crystal & space group & system & theory & remark & result & observed \\
\hline
Cu3AsS3Se & Cm & substitutional cadmium on the copper site (site 1 of 2), site fraction 1/12 & r²SCAN & - & lattice constant a 7.663 Å; unit-cell parameter b 7.641 Å; c lattice constant 6.544 Å; mean dopant-site bond length (CN = 4) 2.558 Å; change in cell volume per atom 3.205 % & - \\
CaAl2O4 & P21/m & substitutional cerium on the calcium site, site fraction 1/4 & PBEsol & - & lattice constant a 5.575 Å; unit-cell parameter b 3.771 Å; c lattice constant 7.184 Å; mean dopant-site bond length (CN = 7) 2.478 Å; change in cell volume per atom 2.504 % & - \\
BaRh2In & - & (10-10) slab, film thickness ~12 Å, plane indexed on the ordered lattice & PBEsol & - & lattice constant a 4.611 Å; unit-cell parameter b 10.91 Å; mean distance to the closest neighbouring atom 2.657 Å; thickness between the outermost atoms 10.87 Å & - \\
Ba2Se3S & P1 & - & r²SCAN & - & lattice constant a 4.930 Å; unit-cell parameter b 5.431 Å; c lattice constant 8.553 Å & - \\
Au3F8 & P21/c & - & r²SCAN+D3(BJ) & doubtful: two programs disagree under rVV10 & lattice constant a 5.166 Å; c lattice constant 7.694 Å & a = 5.203 Å (synchrotron powder XRD, on the paper's own axes) \\
TiPdGe & P31m & Pt substituting for Ti, 1 in 9 & r²SCAN & - & lattice constant a 6.567 Å; c lattice constant 3.744 Å; mean dopant-site bond length (CN = 11) 2.851 Å; change in cell volume per atom -0.063 % & - \\
A15 V3Au & Pm-3n & substitutional sodium on the gold site, site fraction 1/8 & r²SCAN & - & lattice constant a 4.849 Å; mean dopant-site bond length (CN = 12) 2.745 Å; change in cell volume per atom 0.522 % & - \\
BaZn2Sb2 & P4/nmm & - & r²SCAN & - & lattice constant a 5.111 Å; c lattice constant 10.17 Å; D_calc 6.395 g/cm³; mean distance to the closest neighbouring atom 2.930 Å; closest atom–atom distance 2.709 Å & - \\
Tl2PdHgCl6 & C2/m & - & r²SCAN & - & lattice constant a 11.70 Å; unit-cell parameter b 6.921 Å; c lattice constant 8.014 Å & - \\
Sc6IrTe2 & P31m & Sn substituting for Ir, 1 in 6 & r²SCAN & - & lattice constant a 7.746 Å; c lattice constant 3.868 Å; mean dopant-site bond length (CN = 9) 2.923 Å; change in cell volume per atom 0.952 % & - \\
U3As4 & I-43d & substitutional niobium on the uranium site, site fraction 1/12 & PBEsol & - & lattice constant a 8.316 Å; mean dopant-site bond length (CN = 8) 2.782 Å; change in cell volume per atom -1.780 % & - \\
AgGaTe2 & I-42d & substitutional ruthenium on the silver site, site fraction 1/8 & r²SCAN & - & lattice constant a 6.358 Å; c lattice constant 12.02 Å; mean dopant-site bond length (CN = 4) 2.558 Å; change in cell volume per atom -1.055 % & - \\
Sr2Pd4CuSn3 & P-4m2 & substitutional indium on the palladium site (site 1 of 3), site fraction 1/16 & r²SCAN & - & lattice constant a 4.552 Å; c lattice constant 10.84 Å; mean dopant-site bond length (CN = 4) 2.844 Å; change in cell volume per atom 1.191 % & - \\
CaYCuSTe2 & Cmcm & Na substituting for Ca, 1 in 6 & r²SCAN & - & lattice constant a 4.115 Å; unit-cell parameter b 14.06 Å; c lattice constant 10.47 Å; mean dopant-site bond length (CN = 2) 2.984 Å; change in cell volume per atom 0.026 % & - \\
Pt3Se4Te2 & - & isolated sheet & r²SCAN & - & lattice constant a 3.800 Å; unit-cell parameter b 19.73 Å; thickness between the outermost atoms 2.863 Å & - \\
VPt14Zn & P4/mmm & - & r²SCAN & - & lattice constant a 5.507 Å; c lattice constant 7.907 Å & - \\
MgCd4Te5 & R3m & Se substituting for Te (site 5 of 5), 1 in 20 & r²SCAN & - & lattice constant a 4.612 Å; c lattice constant 56.35 Å; mean dopant-site bond length (CN = 4) 2.683 Å; change in cell volume per atom -1.033 % & - \\
Ga4AlP5 & R3m & - & r²SCAN & - & lattice constant a 3.857 Å; c lattice constant 47.22 Å; D_calc 3.773 g/cm³; mean distance to the closest neighbouring atom 2.360 Å; closest atom–atom distance 2.358 Å & - \\
ScNbP & Pnma & - & r²SCAN & - & lattice constant a 6.920 Å; unit-cell parameter b 3.581 Å; c lattice constant 8.281 Å; D_calc 5.465 g/cm³; mean distance to the closest neighbouring atom 2.608 Å; closest atom–atom distance 2.546 Å & - \\
Sc5RhAg4 & P4/mmm & - & r²SCAN & - & lattice constant a 3.350 Å; c lattice constant 17.09 Å; D_calc 6.570 g/cm³; mean distance to the closest neighbouring atom 2.904 Å; closest atom–atom distance 2.825 Å & - \\
RhBiS & P213 & substitutional lead on the bismuth site, site fraction 1/8 & r²SCAN & - & lattice constant a 6.182 Å; mean dopant-site bond length (CN = 4) 2.710 Å; change in cell volume per atom -0.155 % & - \\
Pd9CuIn2 & P4/mmm & - & r²SCAN & - & lattice constant a 3.976 Å; c lattice constant 11.67 Å & - \\
Mg2Au4AgAl & R-3m & - & r²SCAN & - & lattice constant a 4.573 Å; c lattice constant 22.57 Å; D_calc 11.84 g/cm³; mean distance to the closest neighbouring atom 2.714 Å; closest atom–atom distance 2.634 Å & - \\
Ta3Zn2N & P4132 & Zr substituting for Ta, 1 in 12 & r²SCAN & - & lattice constant a 6.980 Å; mean dopant-site bond length (CN = 2) 2.231 Å; change in cell volume per atom 1.234 % & - \\